DFT results

| crystal | space group | case | theory | remark | result | experiment |
|---|---|---|---|---|---|---|
| Hf2ZrCN2 | P3m1 | +3% uniaxial strain along [11-20] | SCAN+rVV10 | - | atomic volume 12 A^3/atom | - |
| Al1 Ga2 In1 P3 Sb1 | Pm, monoclinic | - | PBEsol | - | atomic volume 23 A^3/atom | - |
| Ga2TaNbO8 | P2 | - | HSE06 | - | lowest ω_opt(Γ) (< 0 if imaginary) 128.0 cm-1 | - |
| Ga4 Nb1 Ni4 Ta3 | P-43m, cubic | - | PBE0-1/3 | - | computed E_gap 1.1 eV | - |
| Co1 Ge1 Mn2 | F-43m, cubic | - | LDA | doubtful | net spin moment 0.8 Bohr magnetons per atom | saturation moment per atom = 0.7475 μB (polycrystal, 5 K, SQUID) |
| Mg7 S2 Se3 Te2 | R3m, rhombohedral | -1% equibiaxial strain in (0001) | r2SCAN | - | atomic volume 27 A^3/atom | - |
| Ir1 La1 Sn3 | I4mm, tetragonal | - | revTPSS | - | electronic density of states near the Fermi level (within about 0.2 eV) 0.344 states/eV per atom | - |
| Al3 Sc3 Si2 Zn1 | P-62m, hexagonal | - | HSE06 | doubtful: it includes the strain energy of another functional's geometry | formation energy per atom -0.6 eV/atom | - |
| Nb3Mo3Al2C4 | P3m1 | - | r2SCAN | - | electronic density of states near the Fermi level (within about 0.4 eV) 0.555 states/eV per atom | - |
| r-boron nitride | - | uniaxial strain ∥ [11-20]: -3% | HSE06 | - | computed minimum direct energy gap 6.166 eV | BN (hexagonal (layered), P63/mmc): smallest direct gap = 6.42 eV (film, 300 K, photocurrent excitation spectroscopy) |
| Cd1 Cl6 Nb2 | C2/m, monoclinic | - | HSE06+D3(BJ) | - | formation energy per atom -1.2 eV/atom | - |
| In1 Sr4 Zn1 | P4/mmm, tetragonal | - | r2SCAN | without LO-TO splitting | highest phonon wavenumber at q = 0 (without LO–TO splitting) 110 cm-1 | - |